Computed values

| Crystal | Symmetry | Case | Functional | Incompressibility [GPa] | experimental value |
|---|---|---|---|---|---|
| Sc2SiSe | Cmcm | - | r2SCAN+rVV10 | 96 | - |
| β-Zr2N2S | - | - | r2SCAN+rVV10 | 175 | - |
| CrOF | Pmn21 | - | r2SCAN+U+rVV10 | 177 | - |
| SrCuF4 | I4/mcm | - | r2SCAN+U | 75 | - |
| ordered Hf0.25Zr0.75C | Pm-3m | - | DFT (r2SCAN) | 234 | - |
| CdAlAsSe | R3m | - | DFT (r2SCAN) | 63 | - |
| strontium calcium manganese oxide (SrCaMnO4) | I4mm | - | DFT (r2SCAN) | 148 | - |
| wurtzite GaN | P63mc | - | DFT (r2SCAN) | 197 | bulk modulus = 195 GPa (wurtzite) |
| LaHfCo6B4 | Pmmm | - | DFT (r2SCAN) | 217 | - |
| intermetallic Ti2VPd | P4/mmm | - | DFT (r2SCAN) | 140 | - |
| Rb2SbF5 | Cmcm | - | DFT (r2SCAN) | 24 | - |
| intermetallic CrRh4 | I4/m | - | DFT (r2SCAN) | 236 | - |
| calcium titanium oxide (Ca2Ti3O8) | C2/m | - | DFT (r2SCAN) | 141 | - |
| RuIr3O8 | Immm | - | DFT (r2SCAN) | 289 | - |
| strontium zinc sulfide (Sr2ZnS3) | Pnma | - | r2SCAN+rVV10 | 55 | - |
| zirconium manganese phosphide (Zr2Mn4P3) | Amm2 | - | DFT (r2SCAN) | 130 | - |
| K2TeS4 | P1 | - | r2SCAN+rVV10 | 16 | - |
| farringtonite Mg3(PO4)2 | - | - | DFT (r2SCAN) | 82 | bulk modulus = 81.6 GPa (chopinite (Mg-sarcopside), Mg3(PO4)2-II, powder, 300 K, synchrotron energy-dispersive XRD) |
| Ti6GaSb | Pm-3 | - | DFT (PBEsol) | 128 | - |
| diaspore (AlO(OH)) | Pnma | - | r2SCAN+rVV10 | 160 | bulk modulus = 145.3 GPa (ultrasonics by Haussühl) |
| intermetallic Ti5Ga3 | P63/mcm | without spin polarization | DFT (r2SCAN) | 127 | - |
| barium ruthenium oxide (Ba5Ru2O10) | P63/mmc | - | DFT (r2SCAN) | 89 | - |
| tantalum silicide (Ta6Si5) | Ibam | - | DFT (r2SCAN) | 217 | - |
| S | Pbcn | - | r2SCAN+D4 | 8 | S (Fddd): bulk modulus = 7.8 GPa (298 K) |